- Mn1 S3 Zr1(100) slab [P21/m, No. 11], 13.9 Å film: DFT-LDA work function φ 5.3 eV
- Au1 Cs2 Cu1 I6 [I4/mmm, No. 139]: HSE06 hybrid DFT volume 44 A^3/atom
- Zr2Al2Si2C5 [R-3m], neutral Si-on-Zr antisite, 33-atom cell, from the pure elements: optB88-vdW (remark: doubtful: it includes the strain energy of another functional's geometry) E_form 3.8 eV
- Au1 Ca4 Pt1 [P4/mmm, No. 123]: HSE06 hybrid DFT average DOS within approximately ±0.2 eV of the Fermi level 0.344 states/eV per atom
- NaSe [P63/mmc], Cl substituting for Se, 1 in 16: r2SCAN meta-GGA (remark: doubtful) net spin magnetization integrated over the cell 1 Bohr magnetons, maximum atom-resolved spin moment 0.560 Bohr magnetons
- In1 O3 Y1 [P63cm, No. 185], substitutional arsenic on the indium site (As(In)), 1 in 6: RS-DDH calculated width of the largest electronic gap close to E_F 3.265 eV, calculated energy gap between occupied and unoccupied states 3.265 eV [experiment: undoped In1 O3 Y1 (P63cm): band gap 3.8 eV (powder, diffuse reflectance edge)]
- Ga2TeSe [C2/m], sheet, 3 layers: HSE06+D3(BJ) calculated VBM–CBM gap 1.6 eV [experiment: GaTe0.5Se0.5 (alloy, monoclinic, C2/m): band gap 1.8 eV (nanostructure, photoluminescence)]
- ordered InP0.75Sb0.25 [R3m, No. 160], neutral antimony-site vacancy (V(Sb)), 32-atom cell: HSE06 hybrid DFT calculated energy gap between occupied and unoccupied states 0.000 eV
- CsCuBr3 [I4/mmm], (100) surface, 14.6 Å film: HSE06 hybrid DFT calculated direct gap E_g,dir 0.674 eV
- Al1 Pt2 Sr1 Ti1 [I-4m2, No. 119], substitutional tin on the aluminum site (Sn(Al)), 1 in 5: DFT (PBEsol) ΔE_sub 0.4 eV
- Ir1 Mo1 [P4/mmm, No. 123]: r2SCAN-L average DOS within approximately ±0.2 eV of the Fermi level 0.512 states/eV per atom, avg. Fermi velocity v_F 7.350 10⁵ m/s
- Ca6 Ir1 Pd1 Sr2 [Fm-3m, No. 225], neutral strontium-site vacancy (V(Sr)), 30-atom cell: r2SCAN meta-GGA average DOS within approximately ±0.4 eV of the Fermi level 0.686 states/eV per atom
- Al2 Mg1 S3 Se1 [Cm, No. 8]: PET-OMat-S+D3(BJ) (machine-learned potential) transverse wave speed c_T in a polycrystalline solid 2.796 km/s, θ_D^el 332.0 K
- Al2 Mg1 Se4 [P-42m, No. 111], neutral magnesium-site vacancy (V(Mg)), 28-atom cell: TASK calculated width of the largest electronic gap close to E_F 2.752 eV, calculated energy gap between occupied and unoccupied states 0.862 eV
- Pt2 Te3 [C2/m, No. 12], substitutional tungsten on the platinum site (W(Pt)) (next to 3 Pt and 3 Te), 1 in 12: r2SCAN meta-GGA (remark: doubtful: it includes the strain energy of another functional's geometry) ΔE_sub 1.9 eV
- Al2 As1 In1 P2(10-10) slab [P63mc, No. 186], 6.9 Å film: DFT (PBEsol) electron affinity χ 4.0 eV
- Au3 Ba2 Ge4 Mg1 [P-4m2, No. 115], substitutional bismuth on the germanium site (Bi(Ge)) (site 1 of 3), 1 in 16: r2SCAN meta-GGA lattice constant a 4.596 Å, c-axis lattice parameter 11.10 Å, average nearest-neighbor distance at the 4-coordinate dopant site 2.860 Å, atomic volume change ΔΩ/Ω_0 1.673 %
- C2 Mo1 Ti1(10-10) slab [R-3m, No. 166], 3.5 Å film: r2SCAN meta-GGA calculated VBM–CBM gap 0.0 eV
- Cu3 Ir1 [P63/mmc, No. 194], neutral iridium-site vacancy (V(Ir)), 24-atom cell: HSE06 hybrid DFT average DOS within approximately ±0.4 eV of the Fermi level 0.467 states/eV per atom
- Mn1 Nb1 Ru1 Ti1(110) slab [F-43m, No. 216], 8.6 Å film: HSE06 hybrid DFT calculated VBM–CBM gap 0.0 eV
- Mo2 Se8 V1 W1 [P3m1, No. 156], neutral selenium self-interstitial (Se(i)), 36-atom cell, from the pure elements: rVV10 (remark: doubtful: the cell, or its vacuum, may be too small for this result) E_form 1.9 eV
- Cu2 Ru1 Ti3 [P4/mmm, No. 123], neutral ruthenium-site vacancy (V(Ru)), 24-atom cell: DFT (PBEsol) average DOS within approximately ±0.4 eV of the Fermi level 1.103 states/eV per atom, spin polarization near the Fermi level 0.68 %, maximum atom-resolved spin moment 0.412 Bohr magnetons
- Cl6 K2 S1(001) slab [C2/m, No. 12], 11.1 Å film: HSE06 hybrid DFT surface energy σ 0.1 J m-2
- Mg2Al4Si5O18 [Cccm], neutral Al vacancy (site 2 of 2), 58-atom cell: DFT (PBEsol) net spin magnetization integrated over the cell 3 Bohr magnetons, maximum atom-resolved spin moment 0.654 Bohr magnetons